| Formula | Symmetry | System | Method | Remark | Ionisation energy [eV] | lab value |
|---|---|---|---|---|---|---|
| LuCsS₂ | R3̄m | (112̄0) slab, slab thickness = 6.0 Å | GGA-PBE | - | 3.80 | - |
| CuI (copper(I) iodide) | P3m1 | ultrathin sheet, N = 2 layers | r²SCAN | - | 4.93 | CuI (F-43m): ionisation energy 6 eV (photoemission threshold) |
| LiNbO3-type lithium tantalate | - | (112̄0) slab, slab thickness = 10.3 Å | GGA-PBEsol | - | 6.84 | - |
| In2TeS | - | sheet | r²SCAN | doubtful | 6.10 | - |
| wurtzite gallium arsenide | P6₃mc | (101̄0) slab, slab thickness = 17.5 Å | PBE0@PBE | - | 5.58 | GaAs (F-43m): ionisation energy 5.4 eV (clean surface prepared in UHV, approximate) |
| HfSe₂ (hafnium diselenide) | P6₃/mmc | ultrathin sheet, N = 2 layers | PBE+D3(BJ) | - | 6.07 | - |
| AlGaInAs₃ | Imm2 | (100) slab, slab thickness = 6.2 Å | GGA-PBEsol | - | 5.00 | - |
| Ca₃BN₃ | P4/mmm | (110) slab, slab thickness = 7.6 Å | LDA | - | 3.25 | - |
| β-Si3N4 | P63/m | (0001) surface, 7.3 Å film | LDA | - | 5.94 | - |
| NaCl-type strontium telluride | - | (110) slab, slab thickness = 9.4 Å | HSEsol | - | 4.78 | - |
| α-quartz silica | P3₁21 | (101̄0) slab, slab thickness = 15.9 Å | HSE06@PBE | - | 8.79 | SiO2 (amorphous): ionisation energy 9.4 eV |
| Hg3S2Te | P3m1 | (11-20) surface, 8.8 Å film | HSE | - | 5.75 | - |
| SnSSe | I41md | (110) surface, 10.6 Å film | LDA | - | 5.96 | - |
| YScInN3 | I4mm | (110) surface, 4.7 Å film | HSE | - | 4.12 | - |
| CdTiBr6 | - | sheet | GGA-PBE | - | 7.07 | - |
| 3R-molybdenum disulfide | - | ultrathin sheet, N = 2 layers | PBE0@PBE | doubtful | 5.91 | MoS2 (2H monolayer, P63/mmc): ionisation energy 6.02 eV (monolayer, UPS) |